Calculated properties

crystal; space group; system; method; remark; result; observed
gamma-GeSe; P63mc; -; rev-vdW-DF2; -; bulk modulus B 31 GPa; GeSe (Pnma): bulk modulus 37.9 GPa
MnB2; #191; [0001] axis strained uniaxially by -1.2%; LDA; -; mean atomic volume 7.1 Å3/atom; unstrained MnB2 (P6/mmm): volume 7.93 Å³/atom (diffraction)
Ca4FeNi2C5; #12; (001) biaxial strain, ε = -1.5%; HSE06; "not the ground state; doubtful: the run may have ended in a false, metastable or unconverged electronic or spin state"; "density of states within about 0.4 eV of the Fermi energy 0.163 states/eV per atom; spin polarization P close to the Fermi level -14.57 %; maximum local spin moment 2.974 Bohr magnetons; E_strained − E_unstrained 20.26 meV/atom; average in-plane stress (tensile positive) -1.758 GPa"; -
Zr4PtCu; I422; +2% biaxial strain in the (100) plane, other dimensions held; PBEsol; -; "density of states within about 0.2 eV of the Fermi energy 1.135 states/eV per atom; E_strained − E_unstrained 12.68 meV/atom; average in-plane stress (tensile positive) 5.208 GPa"; -
Rb2Sn3Te5; #12; -; r2SCAN; -; "theoretical density 4.852 g cm⁻³; mean NN distance 3.075 angstrom; lattice parameter along the a axis 17.17 angstrom; b 4.564 angstrom; c 11.98 angstrom; conventional unit-cell parameter β 121.9 deg"; -
Ta2MnIn; #123; at the lattice parameters of Hf2MnIn; PET-OMat-S (machine-learned potential); -; "single-crystal elastic constant C11 101.8 GPa; single-crystal elastic constant C12 8.07 GPa; single-crystal elastic constant C13 108.5 GPa; single-crystal elastic constant C33 73.63 GPa; single-crystal elastic constant C44 34.27 GPa"; -
ZrPt5Ag2; #139; -; MACE-MPA-0 (machine-learned potential); -; lowest zone-centre optic mode frequency (negative when imaginary) 67.27 cm^-1; -
Bi2AlS4Cl; #12; -; PBEsol; -; lowest zone-centre optic mode frequency (negative when imaginary) 45.77 cm^-1; -
TiRuCoCu; #47; -; MACE-MPA-0 (machine-learned potential); doubtful: it relaxed to a cell whose proportions differ from the given one's by over 8%; "arithmetic mean of the Voigt and Reuss shear moduli 65.29 GPa; Hill-averaged Young's modulus 176.7 GPa; Poisson's ratio (Hill) 0.353; speed of sound (longitudinal, polycrystalline) 5.753 km/s; transverse elastic wave velocity in the polycrystal 2.740 km/s; elastic-constant Debye temperature T_D 390.7 K"; -
FeIr6Cu; #123; -; LDA; doubtful; lowest zone-centre optic mode frequency (negative when imaginary) 96.34 cm^-1; -
Cd2SSe; #166; -; mBJ; -; theoretical band gap 1.02 eV; -
Mg4Hg2STe5; #156; 2 GPa; rSCAN; -; theoretical band gap 0.00 eV; -